Compound  Space group  Case  Functional  Remark  Result  lab value
HfFePd6  P4/mmm  -2.4% biaxial strain in the (001) plane  HSE  -  magnetization M 0.56 μB/atom  -
Ni3N  P6322  +3% biaxial strain in the (10-10) plane, other dimensions held  HSE  -  computed bandgap 0.00 eV  -
epsilon-Bi2O3  Pccn  -  GGA-PBEsol  -  computed bandgap 2.24 eV  Bi2O3 (P21/c): band gap = 2.8 eV (approximate)
orthorhombic Al2AsB2Sb3  Fmm2  -  GGA-PBEsol  -  computed bandgap 0.00 eV  -
cubic Br6Cs2KY  Fm-3m  (001) in-plane biaxial strain of +1.2%  r²SCAN  -  E_strained − E_unstrained 1.252 meV/atom; ⟨σ∥⟩ (tension positive) 0.454 GPa  -
trigonal Rh2Se6Sr  P-31m  -  HSE  -  computed bandgap 0.00 eV  -
tetragonal Co2PtSc  P4/mmm  -  AM05  doubtful: it includes the strain energy of another functional's geometry  ΔHf -0.35 eV per atom  -
TiCo2IrSi5  P3m1  +1% biaxial strain in the (0001) plane, other dimensions held  LDA  -  near-Fermi-level density of states (DOS, window half-width ≈ 0.2 eV) 0.554 states/eV per atom  -
triclinic C10H2CuF12O4  P-1  pressure: 4 GPa  optPBE-vdW  -  atomic volume 9.9 Å³ per atom  C10H2CuF12O4 (P-1) at ambient pressure: volume = 12.02 Å³/atom (100 K, diffraction)
trigonal NbPtS6Sn  P3m1  pressure: 1 GPa  r²SCAN+rVV10  -  unit-cell parameter a 3.523 angstrom; unit cell dimension c 16.74 angstrom; density 5.529 g/cc; average nearest-neighbor distance 2.472 angstrom; minimum first-shell coordination distance d_min of S 2.381 angstrom; longest S–neighbour distance in the first coordination sphere 2.533 angstrom  -
orthorhombic Au2S2SeSn  Cmc2_1  -  PBEsol+U  -  atomic volume 25.7 Å³ per atom  -
orthorhombic BrClH4Hg2P2  Pmm2  -  DD-r²SCANH  -  computed bandgap 4.37 eV  -
Lu2Pd5B4  Fmmm  -  r²SCAN+SOC  -  near-Fermi-level density of states (DOS, window half-width ≈ 0.4 eV) 0.471 states/eV per atom  -
monoclinic NiPtRh4  Pm  -  r²SCAN  -  average nearest-neighbor distance at the 12-coordinate Rh site 2.691 angstrom  -
A-type yttrium oxide  P-3m1  -  GW (G₀W₀@HSE06)  -  computed bandgap 6.48 eV  Y2O3 (Ia-3): band gap = 5.5 eV
orthorhombic Cd5GaMn2  Pbam  -  r²SCAN+rVV10  -  atomic volume 18.5 Å³ per atom  -
Hf2IrGe2  P4/mbm  on the lattice of Ta2IrGe2  r²SCAN  -  average nearest-neighbor distance 2.515 angstrom; average nearest-neighbor distance at the 15-coordinate Hf site 3.008 angstrom  -
carbon dioxide-III  Cmce  -  PBEsol+D3  -  modulus of rigidity (Hill average) 5.42 GPa; Hill-averaged Young's modulus 14.34 GPa; Poisson's ratio (Voigt–Reuss–Hill average) 0.322  CO2 (Pa-3): Poisson's ratio = 0.26 (80 K); CO2 (solid, Pa-3): Young's modulus = 13.12 GPa (80 K)
tetragonal ordered SrPd2As1.5Sb0.5  P-4m2  -  LDA  doubtful: it includes the strain energy of another functional's geometry  ΔHf -0.77 eV per atom  -
tetragonal Cu3Ni2Pd2Re  P4mm  -  PBEsol+SOC  -  near-Fermi-level density of states (DOS, window half-width ≈ 0.2 eV) 1.003 states/eV per atom; max. atomic spin moment ms 0.407 μ_B; maximum absolute site-resolved orbital moment m_orb 0.034 μ_B  -
tetragonal Ba2O4V  I4/mmm  -  r²SCAN  -  atomic volume 15.2 Å³ per atom  -
monoclinic Li5O4Rh  C2/m  -  MACE-MPA-0 (machine-learned potential)  -  modulus of rigidity (Hill average) 39.99 GPa; Hill-averaged Young's modulus 102.5 GPa; Poisson's ratio (Voigt–Reuss–Hill average) 0.281; longitudinal acoustic velocity (polycrystalline average) 6.417 km/s; transverse elastic wave velocity in the polycrystal 3.540 km/s; Debye temperature derived from elastic moduli 536.5 K  -
monoclinic Hg3Se2Sn3Te4  C2/m  ordered, space group C2/m, 50% unlike pairs  PET-OMAD-S (machine-learned potential)  -  modulus of rigidity (Hill average) 14.29 GPa; Hill-averaged Young's modulus 38.75 GPa; total energy with respect to the Cm-ordered phase -2.611 meV/atom; Poisson's ratio (Voigt–Reuss–Hill average) 0.356; longitudinal acoustic velocity (polycrystalline average) 2.787 km/s; transverse elastic wave velocity in the polycrystal 1.318 km/s  -
orthorhombic Co2O4PtSi  Fmm2  -  HSE  -  max. atomic spin moment ms 2.647 μ_B  -